Computed values

tetragonal potassium aluminum selenide KAlSe2 (space group I4/mcm) (temperature: 300) was studied in Boltzmann equation in PET-MAD, on a structure that the potential relaxed and DFT didn't, where its MLIP-BTE ⟨κ_lat⟩ at room temperature equals 2.59 W/(m·K), its largest principal value of the lattice thermal conductivity tensor at room temperature (machine learning interatomic potential, phonon BTE) equals 5.33 W/(m·K), its MLIP-BTE phonon thermal conductivity at room temperature, minimised over all directions equals 1.22 W/(m·K), its MLIP-based Boltzmann-transport lattice thermal conductivity anisotropy (highest/lowest direction) at room temperature equals 4.36, its isotropic average of κl at room temperature in the absence of isotopic disorder (MLFF-based Boltzmann transport calculation) equals 2.63 W/(m·K) and its mode-averaged relative phonon linewidth ⟨Γ/ω⟩ (MLFF + BTE, 300 K) equals 2.1 %.
trigonal SrMg5SbAs3 (space group P3m1) was studied in r²SCAN+rVV10 (remark: or more), where its largest principal effective mass of holes equals 50 m₀.
As measured, HgIn2Se4 (I-4) has a volume of 28.00 Å³/atom (diffraction). Within r2SCAN, tetragonal mercury indium selenide (space group I-42m) is found to have an average volume per atom of 29.1 Å³/atom.
tetragonal tantalum niobium oxide TaNb2O3 (space group P4/mmm) (wavelength: 633, thickness: 10) was studied in r²SCAN, for the best-conducting or the mean polarisation, where its lowest plasmon energy (best-conducting or mean polarization) equals 13.20 eV.